DFT results

Q: What does r2SCAN meta-GGA give for titanium diboride [I4_1/amd, tetragonal]?
A: The energy of formation is -1.09 eV per atom.
In experiments on TiB2 (P6/mmm), the formation enthalpy is -328.5 kJ/mol, or -1.135 eV/atom (298 K, solute-solvent drop calorimetry).

Q: What does r2SCAN meta-GGA give for Au7P10I [P-62m, hexagonal]?
A: The energy of formation is -0.18 eV per atom.

Q: What does r²SCAN+rVV10 give for Y2Ni2I [P63/mmc]?
A: The energy of formation is -0.72 eV per atom.

Q: What does r²SCAN+U+rVV10 give for TiVBr6 [P4_2/m, tetragonal]?
A: The energy of formation is -1.21 eV per atom.